{"compound": "Ti2CaO5", "space_group": "Cmcm, #63", "method": "r²SCAN", "mean atomic volume [Å³ per atom]": 14.8}
{"compound": "Ag2NaTeCl8", "space_group": "P2/m, #10", "method": "r²SCAN+rVV10", "mean atomic volume [Å³ per atom]": 25.2}
{"compound": "MoRbCsSe4", "space_group": "P2_1/m, #11", "method": "r²SCAN+rVV10", "mean atomic volume [Å³ per atom]": 34.4}
{"compound": "Ru2Y2Ge", "space_group": "C2/c, #15", "method": "r²SCAN", "mean atomic volume [Å³ per atom]": 20.1}
{"compound": "MgHf2Pd2", "space_group": "P4/mbm", "method": "r²SCAN", "mean atomic volume [Å³ per atom]": 18.9}
{"compound": "Sr2Sn(OH)8", "space_group": "P21/c", "method": "r²SCAN", "mean atomic volume [Å³ per atom]": 9.8, "measured": "volume = 9.86 Å³/atom (diffraction)"}
{"compound": "Co3MnAs4", "space_group": "P2/m, #10", "method": "r²SCAN", "mean atomic volume [Å³ per atom]": 14.6}
{"compound": "AgRuSc2", "space_group": "Fm-3m, #225", "method": "r²SCAN", "mean atomic volume [Å³ per atom]": 17.8}